When HfTi2NbSi4 (Pmmm) (+2.4% biaxial strain in the (001) plane) is calculated with MACE-MPA-0 (machine-learned potential), the cell volume per atom is 16.1 Å3/atom.
When WTiS2Te2 (P-6m2, No. 187) (6 GPa) is calculated with PBE+D3(BJ), the cell volume per atom is 18.8 Å3/atom.
When ordered MgS0.5Se0.5 (R3m, No. 160) is calculated with PBEsol, the cell volume per atom is 24.3 Å3/atom.
We ran PET-OMat-S (machine-learned potential) on RhAl3 (Pm-3m, No. 221) (+2% [111] uniaxial strain) and found that its cell volume per atom is 14.6 Å3/atom.
Measurements on CaF2 (Fm-3m) at ambient pressure find a volume of 13.59 Å³/atom (diffraction). When CaF2 (calcium difluoride) (Fm-3m, No. 225) (2.5 GPa) is calculated with PET-MAD-S 1.6+D3(BJ) (machine-learned potential), the cell volume per atom is 13.0 Å3/atom.
We ran PBEsol on LaSc2S4I (P4/mmm) and found that its cell volume per atom is 29.8 Å3/atom.
In the lab, CaFCl (P4/nmm) shows a volume of 17.23 Å³/atom (diffraction). We ran PBE on rorisite (CaFCl) and found that its cell volume per atom is 17.7 Å3/atom.
When Zr3W2Si3 (P6_3/mcm, No. 193) is calculated with PBE, the cell volume per atom is 17.1 Å3/atom.
When Cs4CoGe2O7 (P-1, No. 2) is calculated with PBE+U, the cell volume per atom is 23.3 Å3/atom.
We ran PBE on HfMoO4 (Pc, No. 7) and found that its cell volume per atom is 11.2 Å3/atom.
When PbSi5Ge6 (Cm, No. 8) is calculated with PBEsol, the cell volume per atom is 22.8 Å3/atom.
When ordered Ge0.3Si0.7 (R3m, No. 160) (biaxially strained by -1.6% in the (010) plane) is calculated with Tersoff (force field), the cell volume per atom is 20.3 Å3/atom.